Simulation summary

## Zn2SrP2 [P-3m1, #164], shear strain of +4.5% between the [11-20] and [0001] directions
DFT (PBEsol) results
remark: without LO-TO splitting
maximum zone-center phonon frequency (no LO-TO splitting): 297 cm⁻¹
experiment: Zn2SrP2 (P-3m1): highest zone-centre phonon 313 cm⁻¹ (film, Raman)

## LiAgO [I4/mmm]
MACE-MPA-0+D3(BJ) (machine-learned potential) results
remark: without LO-TO splitting
maximum zone-center phonon frequency (no LO-TO splitting): 688 cm⁻¹

## SnZnSeTe [P4/mmm]
DFT-LDA results
remark: without LO-TO splitting
maximum zone-center phonon frequency (no LO-TO splitting): 130 cm⁻¹

## Zn3Mg4O7 [Cm, #8]
SevenNet-l3i5 (machine-learned potential) results
remark: without LO-TO splitting
maximum zone-center phonon frequency (no LO-TO splitting): 542 cm⁻¹

## L10 PdFe [P4/mmm, #123]
DFT (PBEsol) results
remark: without LO-TO splitting
maximum zone-center phonon frequency (no LO-TO splitting): 250 cm⁻¹

## Ag6SbBi [P-6m2, #187]
PET-MAD-S 1.6 (machine-learned potential) results
remark: without LO-TO splitting
maximum zone-center phonon frequency (no LO-TO splitting): 141 cm⁻¹

## GeSe, nanosheet
MACE-MPA-0 (machine-learned potential) results
remark: doubtful: it relaxed to a cell whose proportions differ from the given one's by over 8%; without LO-TO splitting
maximum zone-center phonon frequency (no LO-TO splitting): 222 cm⁻¹

## B20 FeSi, (111)-plane biaxial strain: +2%
PET-MAD-S 1.6 (machine-learned potential) results
remark: without LO-TO splitting
maximum zone-center phonon frequency (no LO-TO splitting): 460 cm⁻¹
experiment: unstrained FeSi (cubic, P213): highest zone-centre phonon 466 cm⁻¹ (single crystal, 20 K, infrared reflectivity with Kramers-Kronig analysis)

## ordered PbSe0.5Te0.5 [R3m, #160]
r2SCAN+rVV10 results
remark: without LO-TO splitting
maximum zone-center phonon frequency (no LO-TO splitting): 163 cm⁻¹

## Sr4GeBr4 [P-43m, #215]
PET-OMat-S (machine-learned potential) results
remark: without LO-TO splitting
maximum zone-center phonon frequency (no LO-TO splitting): 149 cm⁻¹

## ZnAu [P63/mmc, #194]
PET-OMat-S (machine-learned potential) results
remark: without LO-TO splitting
maximum zone-center phonon frequency (no LO-TO splitting): 176 cm⁻¹

## ordered AlAs0.5Sb0.5 [P-4m2, #115], constrained to the Al2PSb lattice
PET-MAD-S 1.6 (machine-learned potential) results
remark: without LO-TO splitting
maximum zone-center phonon frequency (no LO-TO splitting): 377 cm⁻¹

## CuPt-ordered Ga0.5Al0.5As [R3m, #160], at p = 1.5 GPa
DFT (PBEsol) results
remark: without LO-TO splitting
maximum zone-center phonon frequency (no LO-TO splitting): 367 cm⁻¹

## ScInO3 [R3m, #160]
MACE-MPA-0 (machine-learned potential) results
remark: without LO-TO splitting
maximum zone-center phonon frequency (no LO-TO splitting): 613 cm⁻¹

## ordered Ge0.25Si0.75 [R3m, #160]
SevenNet-0 (machine-learned potential) results
remark: without LO-TO splitting
maximum zone-center phonon frequency (no LO-TO splitting): 394 cm⁻¹
experiment: Ge0.25Si0.75 (diamond-type random alloy, Fd-3m): highest zone-centre phonon 502 cm⁻¹ (film, 300 K, Raman scattering)

## ordered AlP0.5As0.5 [P-4m2, #115], shear strain of +5.4% between the [100] and [001] directions
DFT (PBE) results
remark: without LO-TO splitting
maximum zone-center phonon frequency (no LO-TO splitting): 410 cm⁻¹